First-principles data

PBE predicts that SrPbTi2O6 in Pmm2 (+3.6% uniaxial strain along [010]) (remark: doubtful) has a volume per atom of 12.9 Å³ per atom.
r²SCAN gives WMoO6 in Imma (+0.5% uniaxial strain along [010]) a volume per atom of 14.1 Å³ per atom.
PBE+D2 gives TiNb2N3 in P-3m1 (remark: doubtful: it includes the strain energy of another functional's geometry) a heat of formation of -1.38 eV atom⁻¹.
EAM (force field) gives Fe6CoNi in Amm2 a Voigt–Reuss–Hill shear modulus of 69.23 GPa, a polycrystalline Young's modulus (Hill) of 182.7 GPa, a Poisson's ratio νH in the Hill approximation of 0.320, a longitudinal wave speed cL in a polycrystal of 5.675 km s⁻¹, a polycrystalline shear wave velocity of 2.922 km s⁻¹ and a θD from elastic constants of 430.5 K.
r²SCAN predicts that CoCuAl2 in Fm-3m has a computed band-gap energy of 0.00 eV.
PET-OMAD-S+D3(BJ) (machine-learned potential) predicts that BaSrTi2O6 in Amm2 (-4.5% uniaxial strain along [001]) has an energy relative to the unstrained structure of 22.32 meV per atom and a uniaxial stress (+ tensile, − compressive) of -14.22 GPa.
LDA predicts that SnSi9C2 in Cm (-1% uniaxial strain along [010]) (remark: doubtful) has an energy relative to the unstrained structure of 1.087 meV per atom.
PBEsol gives matlockite (PbFCl) (remark: without LO-TO splitting) a highest Γ-point phonon frequency of 287 cm^-1.
PBEsol predicts that GaAlN2 in Pmc21 has a computed direct gap Eg,dir of 2.982 eV.
PBE predicts that Cs2Au2I3Cl3 in Fmm2 has a volume per atom of 39.2 Å³ per atom.
MACE-MPA-0 (machine-learned potential) gives TiTaNb2N4 in R-3m (remark: without LO-TO splitting) a highest Γ-point phonon frequency of 529 cm^-1.
r²SCAN+rVV10 gives 1T-hafnium(IV) selenide a volume per atom of 25.2 Å³ per atom.
r²SCAN gives HfCo2Si2 in I4/mmm a density of states N(E) averaged over approximately EF ± 0.2 eV of 0.413 states/eV per atom.
PBE predicts that Y3Sc3InN7 in R3m (+3% uniaxial strain along [0001], other dimensions held) has a computed direct gap Eg,dir of 0.952 eV.
r²SCAN gives a sheet of GaTe (+1% biaxial strain in its plane) a mh* (harmonic average over directions) of 1.650 m₀, an energy relative to the unstrained structure of 1.648 meV per atom and an avg. in-plane σ2D (tension > 0) of 0.803 N/m.
PET-OMat-S (machine-learned potential) predicts that IrRuCo2 in P4/mmm has a heat of formation of 0.09 eV atom⁻¹.
PBEsol gives B2 PdLi a compression modulus of 84 GPa.
optB86b-vdW gives TiSi (titanium monosilicide) in Cmmm (-1% biaxial strain in the (010) plane) a lowest Γ-point phonon frequency excluding acoustic modes (imaginary reported as negative) of 121.8 cm^-1.
PBEsol gives RbK5Br6 in C2/m a crystallographic density Dx of 2.943 g cm⁻³, a nearest-neighbor distance averaged over all atoms of 3.256 Å, an a-axis lattice constant of 8.071 Å, a b-axis lattice constant of 13.98 Å, a lattice constant c of 8.069 Å and a β (conventional cell) of 109.5 degrees.
r²SCAN predicts that TiS in P4/nmm has a volume per atom of 16.2 Å³ per atom. In experiments on TiS (R-3m), the volume is 14.86 Å³/atom (diffraction).
PBE predicts that Sc6InAlN8 in Pmmm (+1.5% uniaxial strain along [100]) has a computed band-gap energy of 0.49 eV.
RPBE+D3 gives LiCdB2 in P-6m2 (at 6 GPa) a density of states N(E) averaged over approximately EF ± 0.2 eV of 0.190 states/eV per atom and an average electron speed at the Fermi level of 9.618 10⁵ m/s.
LAK predicts that CdSnPSb in R3m has a density of states N(E) averaged over approximately EF ± 0.2 eV of 0.341 states/eV per atom.
r²SCAN gives InSc3O6 in Pm a crystallographic density Dx of 4.548 g cm⁻³, a nearest-neighbor distance averaged over all atoms of 2.063 Å, an a-axis lattice constant of 5.967 Å, a b-axis lattice constant of 3.448 Å, a lattice constant c of 6.451 Å and a β (conventional cell) of 108.0 degrees.
EAM (force field) gives Fe3Pd2 in I4/mmm a compression modulus of 173 GPa.
HSEsol predicts that GeTi2O6 in C222 has a computed direct gap Eg,dir of 5.298 eV.
PBE+D3(BJ) gives Mo3ReS7Se in P3m1 a net magnetic moment μ of 0.04 μB per atom.
PBE predicts that LaB6 in Pm-3m (+1.5% shear strain between [110] and [001]) has a nearest-neighbor distance averaged over all atoms of 1.855 Å, a shortest B–neighbor distance in the first coordination shell of 1.659 Å and a first-shell B bond distance (max.) of 1.765 Å.
AM05 predicts that ScFeTe3 in Pm-3m has a density of states N(E) averaged over approximately EF ± 0.2 eV of 1.583 states/eV per atom, a spin polarization near the Fermi level of -54.62 % and a highest spin moment of any atom of 2.244 μB.
LDA gives vacancy-ordered double perovskite rubidium hexachlorotellurate(IV) (-2.4% biaxial strain in the (001) plane) a computed band-gap energy of 2.03 eV. Measurements on unstrained Rb2TeCl6 (Fm-3m) find an optical gap of 2.38 eV (300 K, diffuse reflectance).
LDA predicts that Au in Fm-3m has a compression modulus of 210 GPa. Experimentally, it has a bulk modulus of 167 GPa (fcc, ultrasonic).
LDA predicts that PbSnSSe in P4/mmm (+2% uniaxial strain along [110]) has a volume per atom of 25.9 Å³ per atom.